Simulation summary

| Formula | Symmetry | Theory | Remark | Result | expt. |
|---|---|---|---|---|---|
| AlV4S8 | F-43m | LAK | - | V spin moment 1.60 μB | - |
| α-BeCl2 | Ibam | revTPSS | it relaxed far from the starting structure | average volume per atom 35.2 A^3/atom | volume 22.58 Å³/atom (diffraction) |
| mohite (SnCu2S3) | - | optB86b-vdW | - | computed band-gap energy 0.00 eV | - |
| spinel Sn3N4 | Fd-3m | optB88-vdW | - | elastic tensor component C33 245 GPa; elastic tensor component C44 125 GPa; elastic tensor component C66 125 GPa | - |
| tetragonal Na3PS4 | - | rVV10 | - | formation energy from the elements -0.95 eV atom⁻¹ | - |
| MoI2 | Cmce | RPBE | it relaxed far from the starting structure | Mo spin moment 0.00 μB | - |
| 3C-SiC | - | r2SCAN0 | - | a 4.337 angstrom | a = 4.358 Å (β) |
| CuY | Pm-3m | rVV10 | - | average volume per atom 21.2 A^3/atom | - |
| Pb3BiP3O12 | Cc | HSE06, corrected for spin-orbit coupling | - | computed Eg (direct) 4.29 eV | - |
| Li2O | Fm-3m | HSE06+D3 | - | computed Eg (direct) 7.82 eV | - |
| LiH3Se2O6 | Pc | DFT-LDA | - | formation energy from the elements -1.33 eV atom⁻¹ | formation enthalpy -1371.7 kJ/mol, or -1.1847 eV/atom (single crystal, 298.15 K, solution calorimetry) |
| ZnNd2BaO5 | I4/mcm | RPBE | 4f levels left out | computed band-gap energy 3.18 eV | - |